1. ordered Mg0.75Cd0.125Zn0.125O (space group P4/mmm, no. 123): PBE unit-cell edge length a 4.364 angstrom, lattice parameter c 8.680 angstrom, crystallographic density Dx 4.537 g/cm^3, mean nearest-neighbor separation 2.121 angstrom, shortest O nearest-neighbour distance 2.022 angstrom, distance from O to its farthest first-shell neighbor 2.318 angstrom
2. Sn2SiS4 (space group P21/c, no. 14), +4.5% strain applied along the [010] axis: rev-vdW-DF2 unit-cell edge length a 8.129 angstrom, b-axis lattice constant 8.620 angstrom, lattice parameter c 11.06 angstrom, crystallographic density Dx 3.791 g/cm^3, mean nearest-neighbor separation 2.300 angstrom, shortest Sn nearest-neighbour distance 2.696 angstrom [measured: unstrained Sn2SiS4 (monoclinic, P21/c): density 3.869 g/cm³ (X-ray density)]
3. GeC3O8 (space group C2, no. 5): r2SCAN unit-cell edge length a 5.919 angstrom, b-axis lattice constant 5.906 angstrom, lattice parameter c 6.080 angstrom, crystallographic density Dx 3.697 g/cm^3, mean nearest-neighbor separation 1.405 angstrom, cell angle beta (conventional cell) 90.08 degrees
4. ordered TiTa0.5Nb0.5Si4 (space group Cm, no. 8), +0.5% strain applied along the [001] axis: PBEsol unit-cell edge length a 7.044 angstrom, b-axis lattice constant 7.153 angstrom, lattice parameter c 7.036 angstrom, crystallographic density Dx 5.753 g/cm^3, mean nearest-neighbor separation 2.502 angstrom, shortest Si nearest-neighbour distance 2.411 angstrom
5. KY2AgO4 (space group C2/m): PBEsol unit-cell edge length a 11.78 angstrom, b-axis lattice constant 3.428 angstrom, lattice parameter c 5.967 angstrom, crystallographic density Dx 5.443 g/cm^3, mean nearest-neighbor separation 2.350 angstrom, cell angle beta (conventional cell) 100.2 degrees
6. Sn2OF2 (space group C2/m, no. 12): rev-vdW-DF2 unit-cell edge length a 9.210 angstrom, b-axis lattice constant 7.905 angstrom, lattice parameter c 5.180 angstrom, crystallographic density Dx 5.184 g/cm^3, mean nearest-neighbor separation 2.136 angstrom, cell angle beta (conventional cell) 98.07 degrees [measured: a = 9.296, b = 8.076, c = 5.074 Å (diffraction structure determination, on the paper's own axes), density 5.11 g/cm³ (single crystal, measured density)]
7. ordered Hg0.5Cd0.5S0.5Te0.5 (space group R3m, no. 160), +1.5% (10-10) biaxial strain: PBEsol unit-cell edge length a 4.321 angstrom, lattice parameter c 21.79 angstrom, crystallographic density Dx 6.582 g/cm^3, mean nearest-neighbor separation 2.620 angstrom, shortest Te nearest-neighbour distance 2.773 angstrom, distance from Te to its farthest first-shell neighbor 2.832 angstrom
8. magnesium metasilicate (space group R3c, no. 161): PBE unit-cell edge length a 4.877 angstrom, lattice parameter c 12.57 angstrom, crystallographic density Dx 3.863 g/cm^3, mean nearest-neighbor separation 1.820 angstrom, shortest Mg nearest-neighbour distance 2.015 angstrom, distance from Mg to its farthest first-shell neighbor 2.138 angstrom [measured: MgSiO3 (enstatite, Pbca): density 3.18 g/cm³]
9. SrZrPd4Ga4 (space group P4mm, no. 99): PBE unit-cell edge length a 4.184 angstrom, lattice parameter c 10.80 angstrom, crystallographic density Dx 7.762 g/cm^3, mean nearest-neighbor separation 2.626 angstrom, shortest Sr nearest-neighbour distance 3.223 angstrom, distance from Sr to its farthest first-shell neighbor 3.527 angstrom
10. Heusler LuAu2In: PBEsol unit-cell edge length a 6.798 angstrom, crystallographic density Dx 14.46 g/cm^3, mean nearest-neighbor separation 2.943 angstrom [measured: a = 6.822 Å (Heusler type, 298 K, cubic cell doubled relative to CsCl cell)]
11. Ti2Nb2CoRu3 (space group Fmmm, no. 69): PBEsol (remark: doubtful) unit-cell edge length a 6.140 angstrom, b-axis lattice constant 8.652 angstrom, lattice parameter c 8.727 angstrom, crystallographic density Dx 9.223 g/cm^3, mean nearest-neighbor separation 2.652 angstrom, shortest Nb nearest-neighbour distance 2.652 angstrom
12. PbAl2SnO6 (space group R32, no. 155), pressurized to 7.5 GPa: PBEsol unit-cell edge length a 5.234 angstrom, lattice parameter c 12.89 angstrom, crystallographic density Dx 7.748 g/cm^3, mean nearest-neighbor separation 1.952 angstrom, average Pb-site bond length (12 nearest neighbors) 2.653 angstrom
13. HfMoN2 (space group Imm2), -1.5% uniaxial strain along [100]: PBE unit-cell edge length a 2.952 angstrom, b-axis lattice constant 11.61 angstrom, lattice parameter c 5.107 angstrom, crystallographic density Dx 11.48 g/cm^3, mean nearest-neighbor separation 2.206 angstrom, shortest N nearest-neighbour distance 2.190 angstrom
14. HfTiGe2Si2 (space group C2), -0.8% uniaxial strain along [001]: r2SCAN unit-cell edge length a 5.014 angstrom, b-axis lattice constant 8.616 angstrom, lattice parameter c 5.033 angstrom, crystallographic density Dx 7.488 g/cm^3, mean nearest-neighbor separation 2.614 angstrom, shortest Ti nearest-neighbour distance 2.636 angstrom
15. Rb2NiP2 (space group Cmcm): PBE unit-cell edge length a 6.700 angstrom, b-axis lattice constant 14.20 angstrom, lattice parameter c 5.780 angstrom
16. WMo3O12 (space group Pm), -1.5% uniaxial strain along [100]: rVV10 unit-cell edge length a 3.848 angstrom, b-axis lattice constant 3.742 angstrom, lattice parameter c 14.25 angstrom, crystallographic density Dx 5.371 g/cm^3, mean nearest-neighbor separation 1.786 angstrom, shortest Mo nearest-neighbour distance 1.687 angstrom
17. ordered Sn0.5Si0.5Se2 (space group C2, no. 5): PBEsol unit-cell edge length a 5.781 angstrom, b-axis lattice constant 11.76 angstrom, lattice parameter c 10.84 angstrom, crystallographic density Dx 4.191 g/cm^3, mean nearest-neighbor separation 2.354 angstrom, cell angle beta (conventional cell) 95.44 degrees
18. Fe2PtNi (space group P2/m, no. 10): PBE unit-cell edge length a 4.471 angstrom, b-axis lattice constant 2.663 angstrom, lattice parameter c 4.528 angstrom, crystallographic density Dx 11.87 g/cm^3, mean nearest-neighbor separation 2.602 angstrom, cell angle beta (conventional cell) 108.5 degrees
19. BeHgZn2Te4 (space group C2), +0.8% biaxial strain in the (001) plane: PBEsol unit-cell edge length a 8.617 angstrom, b-axis lattice constant 24.63 angstrom, lattice parameter c 6.049 angstrom, crystallographic density Dx 6.265 g/cm^3, mean nearest-neighbor separation 2.599 angstrom, shortest Hg nearest-neighbour distance 2.782 angstrom
20. CuFeSeTe (space group Pmm2): rev-vdW-DF2 unit-cell edge length a 3.883 angstrom, b-axis lattice constant 3.885 angstrom, lattice parameter c 5.707 angstrom, crystallographic density Dx 6.287 g/cm^3, mean nearest-neighbor separation 2.460 angstrom
21. AgCuIn (space group P3m1, no. 156): PBE unit-cell edge length a 4.555 angstrom, lattice parameter c 2.947 angstrom, crystallographic density Dx 8.976 g/cm^3, mean nearest-neighbor separation 2.749 angstrom
22. ordered Ga0.875Al0.125P (space group P3m1, no. 156), -1% (0001) biaxial strain: PBEsol unit-cell edge length a 3.797 angstrom, lattice parameter c 25.38 angstrom, crystallographic density Dx 3.999 g/cm^3, mean nearest-neighbor separation 2.338 angstrom, shortest P nearest-neighbour distance 2.337 angstrom, distance from P to its farthest first-shell neighbor 2.372 angstrom
23. KNiAsO4 (space group R-3, no. 148): PBE+U unit-cell edge length a 5.064 angstrom, lattice parameter c 28.95 angstrom [measured: a = 4.972, c = 28.526 Å]
24. ordered W0.25Mo0.75N (space group P-1, no. 2): r2SCAN unit-cell edge length a 2.846 angstrom, b-axis lattice constant 4.943 angstrom, lattice parameter c 6.356 angstrom, crystallographic density Dx 10.95 g/cm^3, mean nearest-neighbor separation 2.157 angstrom
25. VFe2Rh (space group R-3m, no. 166): PBE unit-cell edge length a 5.194 angstrom, lattice parameter c 18.66 angstrom
26. MnFeNi6 (space group P4/mmm, no. 123): PBEsol unit-cell edge length a 3.499 angstrom, lattice parameter c 7.005 angstrom, crystallographic density Dx 8.964 g/cm^3, mean nearest-neighbor separation 2.461 angstrom, shortest Mn nearest-neighbour distance 2.474 angstrom, distance from Mn to its farthest first-shell neighbor 2.495 angstrom
27. BaAl4 (space group I4/mmm), at 2 GPa: r2SCAN unit-cell edge length a 4.500 angstrom, lattice parameter c 11.23 angstrom, crystallographic density Dx 3.580 g/cm^3, mean nearest-neighbor separation 2.835 angstrom, shortest Ba nearest-neighbour distance 3.451 angstrom, distance from Ba to its farthest first-shell neighbor 3.599 angstrom [measured: BaAl4 (I4/mmm) at ambient pressure: density 3.54 g/cm³ (X-ray density); BaAl4 (body-centred tetragonal, I4/mmm) at ambient pressure: a = 4.54, c = 11.16 Å]
28. BiSb5Se2Te7, two-dimensional (2D) nanosheet: r2SCAN unit-cell edge length a 4.253 angstrom, b-axis lattice constant 22.16 angstrom, mean nearest-neighbor separation 2.963 angstrom, thickness between the outermost atoms 7.503 angstrom
29. PtCu2Al3 (space group Fmm2, no. 42), pressurized to 4.5 GPa: r2SCAN unit-cell edge length a 4.603 angstrom, b-axis lattice constant 8.293 angstrom, lattice parameter c 8.567 angstrom, crystallographic density Dx 8.187 g/cm^3, mean nearest-neighbor separation 2.421 angstrom, shortest Al nearest-neighbour distance 2.421 angstrom
30. BaAg2GeS4 (space group I-42m, no. 121), +3% (001) biaxial strain: PBEsol unit-cell edge length a 6.935 angstrom, lattice parameter c 7.764 angstrom, crystallographic density Dx 4.926 g/cm^3, mean nearest-neighbor separation 2.459 angstrom, shortest Ag nearest-neighbour distance 2.614 angstrom, distance from Ag to its farthest first-shell neighbor 2.614 angstrom [measured: unstrained BaAg2GeS4 (tetragonal, I-42m): a = 6.834 Å, density 4.898 g/cm³ (calculated from X-ray cell)]
31. Hf4SSe7 (space group P3m1), +1% biaxial strain in the (0001) plane: rev-vdW-DF2 unit-cell edge length a 3.770 angstrom, crystallographic density Dx 7.140 g/cm^3, mean nearest-neighbor separation 2.665 angstrom, shortest S nearest-neighbour distance 2.566 angstrom, distance from S to its farthest first-shell neighbor 2.566 angstrom, out-of-plane strain normal to (0001) -0.376 %
32. Co3Sn2S2 (space group R-3m, no. 166), -2% (11-20) biaxial strain: PBEsol unit-cell edge length a 5.240 angstrom, lattice parameter c 12.71 angstrom, crystallographic density Dx 7.739 g/cm^3, mean nearest-neighbor separation 2.266 angstrom, shortest S nearest-neighbour distance 2.125 angstrom, distance from S to its farthest first-shell neighbor 2.135 angstrom [measured: unstrained Co3Sn2S2 (rhombohedral, R-3m): density 7.23 g/cm³ (calculated from lattice parameters); unstrained Co3Sn2S2 (R-3m): a = 5.364, c = 13.166 Å (298 K, neutron powder diffraction)]